We ran M06-SX on Ga2AlAs2P (P3m1, No. 156) and found that its volume is 22 Å³ per atom.
When C2H4N2Te2 (P21/c, No. 14) is calculated with r2SCAN, the computed smallest direct gap is 1.300 eV.
When Sc3Au2Ga4 (C2/m, No. 12) is calculated with SevenNet-0 (machine-learned potential), the bulk modulus is 88 GPa.
We ran PBEsol on KPdAu3C6N6 (P312, No. 149) and found that its volume is 18 Å³ per atom.
We ran MACE-MPA-0 (machine-learned potential) on Zr4HfCrN6 (C2/m, No. 12) and found that its formation energy is -1.3 eV per atom.
We ran r2SCAN on VCrIr6 (P4/mmm) and found that its volume is 14 Å³ per atom.
When ordered Cd0.375Hg0.25Zn0.375S (P3m1, No. 156) (-1% uniaxial strain parallel to [0001]) is calculated with PET-MAD-S 1.6+D3(BJ) (machine-learned potential), the volume is 23 Å³ per atom.
We ran r2SCAN on CsScS2 (R-3m, No. 166) and found that its formation energy is -2.0 eV per atom.
We ran PBEsol+DMFT on La2MnZnAs2S2 (P-4m2) (-0.5% biaxial strain in the (100) plane) and found that its computed band gap is 0.0 eV.
When Gd2Ag2In (P4/mbm, No. 127) is calculated with r2SCAN, the volume is 24 Å³ per atom.
We ran PET-OMat-S (machine-learned potential) on YAl5B2N8 (P3m1, No. 156) and found that its formation energy is -1.0 eV per atom.
When MgInAlSe4 (I-4) is calculated with SevenNet-0 (machine-learned potential), the shear modulus (Hill average) is 14.84 GPa, the Young's modulus (Hill average) is 37.70 GPa, the elastic constant C11 is 36.84 GPa, the elastic constant C12 is 18.38 GPa, the elastic constant C13 is 23.10 GPa and the elastic constant C33 is 46.74 GPa.
We ran r2SCAN+D3(BJ) on laitakarite (Bi4Se3) (R-3m, No. 166) (-1.2% uniaxial strain parallel to [0001]) and found that its computed band gap is 0.0 eV.
We ran r2SCAN50 on PbSrBiSbO6 (F-43m, No. 216) and found that its volume is 15 Å³ per atom.
We ran rSCAN on ordered Zn0.5Hg0.5S0.5Se0.5 (P2/m, No. 10) (remark: doubtful: it includes the strain energy of another functional's geometry) and found that its formation energy is -0.3 eV per atom.
When HfSnPt2S8 (P2/m, No. 10) ((001) biaxial strain, ε = -1%) is calculated with rVV10, the density of states within about 0.4 eV of the Fermi level is 0.207 states/eV per atom, the energy relative to the unstrained cell is 2.265 meV/atom and the mean in-plane stress, positive in tension is -1.658 GPa.
When Sc3GaO6 (R3) is calculated with r2SCAN, the onset of strong absorption (10 per μm) is 5.158 eV, the reflectance at 589 nm is 12.89 %, the refractive index at 589 nm is 2.120, the extinction coefficient at 589 nm is 0.000, the refractive index at 193 nm is 2.514 and the extinction coefficient at 193 nm is 1.106.
We ran HSE06 on WNi7 (Fm-3m, No. 225) (remark: doubtful: the run may have ended in a false, metastable or unconverged electronic or spin state) and found that its density of states within about 0.2 eV of the Fermi level is 0.525 states/eV per atom, its spin polarisation near the Fermi level is -24.43 % and its largest spin moment on one atom is 1.167 μB.
When Zr3Au3Zn3Al2Ga (P-1) is calculated with PET-OMat-S (machine-learned potential), the formation energy is -0.5 eV per atom.
When PuCo3 (R-3m, No. 166) is calculated with rVV10 (remark: doubtful), the volume is 14 Å³ per atom.
When Ga3S4 (C2/m, No. 12) is calculated with PBEsol (remark: without LO-TO splitting), the highest zone-center phonon is 317 cm⁻¹.
We ran PBEsol on NpF4 (I41/amd, No. 141) and found that its lowest optical phonon at the zone centre (negative if imaginary) is -61.95 cm⁻¹.
We ran r2SCAN on ordered Al0.25In0.5Ga0.25P0.75Sb0.25 (Pm, No. 6) ((001) biaxial strain, ε = +1.6%) and found that its computed smallest direct gap is 0.777 eV.
As measured, Cu3PSe4 (Pmn21) has a band gap of 1.4 eV (powder, 295 K, diffuse reflectance). We ran OFR2 on enargite-type Cu3PSe4 (remark: doubtful: the gap is so narrow that the bands may be crossed or inverted) and found that its computed smallest direct gap is 0.063 eV.
We ran r2SCAN on ordered Zn0.2Cd0.2Hg0.6S0.4Te0.6 (Pm, No. 6) ((001) biaxial strain, ε = -0.5%) and found that its longest distance from S to its first shell of neighbours is 2.708 Å and its strain normal to the (001) plane is 0.399 %.
We ran DD-r2SCANH on C6H12N2PdS4 (P-1) (at 6 GPa) and found that its computed smallest direct gap is 4.051 eV.
We ran BEEF-vdW on Ti2CuAl2 (R3m, No. 160) (uniaxial ε_[0001] = +2%, ε_⊥ = 0) and found that its density of states within about 0.2 eV of the Fermi level is 0.865 states/eV per atom.
Measurements on SiO2 (phase not stated) find a band gap of 9.0 eV (indirect). We ran HSE06 on SiO2 (Ama2, No. 40) and found that its computed band gap is 7.5 eV.
We ran r2SCAN on Mo3Co4Ni5 (P4/mmm, No. 123) (-2.25% uniaxial strain parallel to [110]) and found that its lattice constant a is 3.524 Å, its lattice constant c is 11.00 Å, its density is 9.937 g/cm³, its mean distance to the nearest neighbour is 2.458 Å, its shortest distance from Ni to its first shell of neighbours is 2.458 Å and its longest distance from Ni to its first shell of neighbours is 2.597 Å.
We ran PBEsol on Zn2SbV3O8 (R-3m, No. 166) (remark: not the ground state; without LO-TO splitting) and found that its highest zone-center phonon is 593 cm⁻¹.
When TeAsBr (P3m1, No. 156) is calculated with rev-vdW-DF2, the volume is 29 Å³ per atom.
We ran PET-OMat-S (machine-learned potential) on FeCoRuGe (R3m, No. 160) and found that its energy relative to the P3m1 order with 33% unlike pairs is 11.32 meV/atom.